rev-vdW-DF2 run on SnMoS4 (space group P-6m2) finished: cell length a = 3.386 Å, c-axis length = 12.08 Å, density = 4.747 g/cc, mean nearest-neighbor separation = 2.512 Å, d_min(Sn–first shell) = 2.557 Å, maximum first-shell Sn–neighbour separation r_max = 2.557 Å
GGA-PBEsol run on ordered In0.5Ga0.5N (space group No. 156), P3m1 site ordering, fraction of unlike pairs = 50% finished: cell length a = 3.354 Å, c-axis length = 11.00 Å, density = 6.586 g/cc, mean nearest-neighbor separation = 1.993 Å
DFT-LDA run on ordered BiSbS1.5Te1.5 (space group No. 160), (001) plane strained biaxially by +3%, remaining dimensions unchanged finished: elastic strain energy = 17.96 meV atom⁻¹, average in-plane normal stress (+ tensile, − compressive) = 3.248 GPa
EAM (force field) run on TiW (space group P21/m), +1.5% biaxial strain in the (001) plane, other dimensions held (remark: without LO-TO splitting) finished: maximum zone-center phonon frequency (no LO-TO splitting) = 290 cm^-1
RPBE run on omeiite (OsAs2) (space group Pnnm) finished: theoretical E_g = 0.6 eV [experiment: band gap = 0.9 eV (C18)]
r²SCAN+rVV10 run on cubic LaAlO3 (space group No. 221) finished: E_f = -3.7 eV/atom [experiment: LaAlO3 (perovskite, R-3c): formation enthalpy = -1801.6 kJ/mol (298 K)]
GGA-PBEsol run on Pd (space group Fm-3m) finished: K_0 = 208 GPa [experiment: bulk modulus = 180.8 GPa (298 K, isothermal)]
PBE0@PBE run on Be1 O2 Zn1 (space group No. 156) finished: theoretical E_g = 4.7 eV
GGA-PBE run on Cl8 N1 W2 (space group No. 2), (001) plane strained biaxially by +2%, remaining dimensions unchanged finished: theoretical E_g = 0.0 eV
r2SCAN meta-GGA run on GdTiGe (space group I4/mmm), -2% biaxial strain in the (001) plane finished: net spin moment = 3.0 μB/atom [experiment: unstrained GdTiGe (I4/mmm): saturation moment per atom = 2.333 μB (polycrystal, 10 K, saturation magnetisation)]
GGA-PBEsol run on Au1 Cr2 Ga1 O4 (space group No. 12), +2% equibiaxial strain in (001) (remark: not the ground state) finished: volume per atom = 12 Å³ per atom
GGA-PBE run on CsCl-type PdIn, P = 3 GPa finished: theoretical E_g = 0.0 eV [experiment: PdIn (B2, Pm-3m) at ambient pressure: band gap = 0 eV (a metal, no gap)]